r2SCAN+rVV10 gives W8Bi15LaO48 (P1, triclinic) a net spin moment of 0.00 μ_B/atom.

evGW0 gives ZnSc4HfAs6O24 (Imm2, orthorhombic) a theoretical E_gap of 6.81 eV.

r²SCAN predicts that the TcAl6InAg8F32(0 0 1) surface (P-1, triclinic) has an ionization potential (IP) of 3.51 eV.

r²SCAN gives OsTaB (Pnma, orthorhombic) a G of 153 GPa and a Young's modulus of elasticity of 394 GPa.

r2SCAN+rVV10 predicts that the (11-20) surface of BeTe (P63mc) has a χ (semilocal DFT) of 2.86 eV and a semi-local DFT ionization potential (IP) of 5.36 eV.

r²SCAN gives PdRhTe2 (P-3m1) a density of 9.20 g/cm³, a formation energy with respect to competing phases of 52 meV atom⁻¹, a cohesive energy per atom of 3.88 eV per atom and a N(E_F) of 0.54 per eV per atom.

PET-MAD corrected by r2SCAN+rVV10, by classical dynamics gives tetragonal Cu2S (element: Cu, temperature: 600, vacancies: 0) a log D_tr (or upper bound) for Cu in the ideal lattice at T = 600 K of -4.95 log₁₀ of cm²/s, a log₁₀ Cu-ion conductivity (or upper bound) of the defect-free crystal at 600 K from MD with a DFT-corrected potential of 0.66 S/cm and a Cu diffusion activation energy E_a (pristine crystal, MD with a DFT-corrected MLIP) of 0.17 eV.

r2SCAN+rVV10 gives RuMg5Cs6Br18 (P-31m, trigonal) a net spin moment of 0.00 μ_B/atom.

HSE gives TiSi7C8 (F-43m, cubic) a theoretical E_gap of 2.74 eV.

Experiment gives RbF (Fm-3m) an electronic permittivity of 1.93. r²SCAN gives RbF (Pm-3m, cubic) an electronic dielectric permittivity ε_el (r2SCAN meta-GGA) of 2.28.

r²SCAN predicts that the V3AlO6(21-31) surface (R-3, rhombohedral) (remark: may be polar) has a surface formation energy of 1.44 J/m².

r²SCAN predicts that the CaAs2O6(0 0 1) surface (C2/c, monoclinic) has a surface formation energy of 0.66 J/m².

r²SCAN gives interstitial He in ScZr2N (P-3m1) an interstitial helium binding energy of -1.75 eV, a ΔV_rel(He_i) of 2.7 Å³ and a difference in total cell magnetic moment (with minus without one interstitial He atom) of 0.41 Bohr magnetons.

r2SCAN+rVV10 predicts that WCuRbCs2TeS4 (P21/m, monoclinic) has a bulk modulus B of 14 GPa.

r²SCAN gives RuYCaSrO6 (Pc, monoclinic) a G of 73 GPa and a Young's modulus of elasticity of 188 GPa.

r²SCAN gives CaAgZnAs2 (P3m1) a bulk modulus B of 63 GPa.

r²SCAN gives Ta2TiLu2Si4 (Pnma, orthorhombic) a density of 9.38 g/cm³, a formation energy with respect to competing phases of 20 meV atom⁻¹, a cohesive energy per atom of 6.14 eV per atom and a N(E_F) of 0.48 per eV per atom.

r2SCAN+rVV10, quasi-harmonic to first order predicts that SnHgCs2S4 (P21/c, monoclinic) has a r²SCAN orientation-averaged coefficient of linear thermal expansion at room temperature of 27.9 ×10⁻⁶ K⁻¹, a Grüneisen γ (300 K, r²SCAN) of 0.93 and an α_V B_T (300 K, r²SCAN) of 1.10 MPa/K.

r2SCAN+rVV10 predicts that beta-GaSe (P63/mmc, hexagonal) (element: Se) has a formation energy of a surface Se vacancy of 3.24 eV.

r²SCAN predicts that SnPt2Th2 (P4/mbm, tetragonal) has a density of 13.41 g/cm³, a cohesive energy per atom of 6.52 eV per atom and a N(E_F) of 0.48 per eV per atom.

the study of adsorption in HSE06+D4 (starting from r2SCAN+rVV10's structures) predicts that the In7TlP8(1 1 0) surface (P-42m, tetragonal) (remark: on one of two sides that nearly tie) has a ΔE_ads of O (HSE06-D4) of 0.88 eV and a ΔE_O* − ΔE_S* at the HSE06-D4 level of 1.24 eV.

r²SCAN predicts that Pd2Gd2O7 (Imma, orthorhombic) has a density of 7.96 g/cm³, a formation energy with respect to competing phases of 58 meV atom⁻¹ and a cohesive energy per atom of 5.30 eV per atom.

r²SCAN predicts that the Mo2W2C3(1 0 3) surface (Pmn21, orthorhombic) has a surface formation energy of 3.44 J/m².

r²SCAN predicts that La2Ni2Se (P63/mmc) has a density of 6.79 g/cm³, a formation energy with respect to competing phases of 13 meV atom⁻¹, a cohesive energy per atom of 4.99 eV per atom and a N(E_F) of 0.87 per eV per atom.

HSE predicts that ordered Na1.5Li0.5Mo3Se4 (P-1, triclinic) has a theoretical E_gap of 1.78 eV.

r²SCAN gives Rb2CdO2 (Pbcn) an E_form of -1.25 eV per atom.

r²SCAN predicts that Ba4CaO4 (I4/m) has a V/N of 22.7 Å3/atom.

r2SCAN+rVV10 gives WY6O12 (R-3, rhombohedral) a G of 75 GPa and a Young's modulus of elasticity of 195 GPa.

In the lab, FeBiO3 (R3c) shows a bulk modulus of 100 GPa (powder, synchrotron XRD in a diamond anvil cell at room temperature). r2SCAN+U predicts that rhombohedral FeBiO3 has a bulk modulus B of 112 GPa.

r2SCAN+rVV10 predicts that Ca6K2As (P-3m1, trigonal) has a V/N of 46.4 Å3/atom.

r2SCAN+rVV10 gives the (101) surface of Cd29In2Se24S8 (P-42m) a surface formation energy of 0.52 J/m².

r²SCAN gives TaKSe3 (Pnma, orthorhombic) an electronic dielectric permittivity ε_el (r2SCAN meta-GGA) of 9.43.